How well do first-principles methods describe C6H19N7O4 (P-1)?

Volume: calculated: r2SCAN+rVV10 8.83 Å³/atom | experiment: 9.58 Å³/atom (150 K, diffraction)